At the r²SCAN+D3(BJ)-ATM+SOC level, CuAuRb2Se2 in C2/m, #12 shows a m_h* (harmonic average over directions) of 0.432 m0.
At the HSE06 level, NbTa2HfC4 in Pmmm, #47 shows a near-Fermi-level density of states (DOS, window half-width ≈ 0.2 eV) of 0.262 states/eV per atom.
At the r2SCAN level, ZrHfEu2P4 in P2/m, #10 (remark: not the ground state) shows a formation enthalpy of -1.55 eV/atom.
At the MACE-MPA-0 (machine-learned potential) level, Ir2Ti in Cmmm, #65 shows a bulk modulus B_0 of 276 GPa.
According to SevenNet-0+D3(BJ) (machine-learned potential), alpha-N in Pa-3 (at 3 GPa) (remark: without LO-TO splitting) has an ω_max(Γ) of 2460 cm^-1. In the lab, N2 (Pa-3) at ambient pressure shows a highest zone-centre phonon of 2328 cm⁻¹ (Raman).
At the PBEsol level, SnCuScS3 in P21/m, #11 (on the lattice of YCuSnS3) shows a calculated bandgap of 0.84 eV.
According to HSE06+D3(BJ), Zr2SSe2Te in Cm, #8 has a near-Fermi-level density of states (DOS, window half-width ≈ 0.2 eV) of 0.035 states/eV per atom, a modulus of rigidity (Hill average) of 29.82 GPa, an E_Hill of 71.23 GPa and a Poisson's ratio ν_H in the Hill approximation of 0.194.
According to PBEsol, Be3Mg2S4Se in Imm2, #44 has a lowest zone-center optical phonon frequency (negative if imaginary) of 57.99 cm^-1, a mean clamped-ion dielectric constant of 5.085 and a directionally averaged long-wavelength refractive index of 2.255.